DFT results

Hf3VO8 (space group No. 115) / GGA-PBE / volume 10.9 Å³ per atom
Sc2InGaO6 (space group R32), R32 order with 100% unlike pairs / GGA-PBE / volume 11.9 Å³ per atom
InAl5N6 (space group No. 8) / GGA-PBEsol / volume 11.2 Å³ per atom
Al3B5As8 (space group No. 6) / rev-vdW-DF2 / volume 17.1 Å³ per atom
Sc5AlN6 (space group No. 12), -1% biaxial strain in the (001) plane / GGA-PBE / volume 10.9 Å³ per atom
Ni2GeSi (space group No. 11), -1.2% biaxial strain in the (001) plane / MACE-MPA-0 (machine-learned potential) / volume 12.8 Å³ per atom
rhombohedral divanadium trioxide / GGA-PBEsol / volume 9.4 Å³ per atom [experiment: volume 9.86 Å³/atom (diffraction)]
Au (gold) (space group No. 139) / DFT-LDA / volume 16.7 Å³ per atom [experiment: Au (Fm-3m): volume 16.96 Å³/atom (diffraction)]
HfSnS4 (space group Cmmm), -1% biaxial strain in the (001) plane / PET-OMat-S (machine-learned potential) / volume 23.1 Å³ per atom
PbFCl-type zirconium oxide sulfide, -1.5% biaxial strain in the (001) plane / DFT-LDA / volume 12.9 Å³ per atom [experiment: unstrained ZrOS (P213): volume 15.40 Å³/atom (diffraction)]
AuIn (space group Fm-3m) / r²SCAN+rVV10 / volume 22.6 Å³ per atom
Ru11Mo (space group No. 25), +1% uniaxial strain along [100] / GFN1-xTB (tight binding) / volume 14.6 Å³ per atom
TaW4Nb3 (space group No. 65) / GGA-PBE / volume 17.1 Å³ per atom
PbAl2TiO6 (space group No. 123) / SevenNet-0+D3(BJ) (machine-learned potential) / volume 10.2 Å³ per atom
CaTi2O5 (space group Pmmn), at 15 GPa / GGA-PBE / volume 10.8 Å³ per atom
TcN (technetium mononitride) (space group No. 221), at 3 GPa / GGA-PBE / volume 10.8 Å³ per atom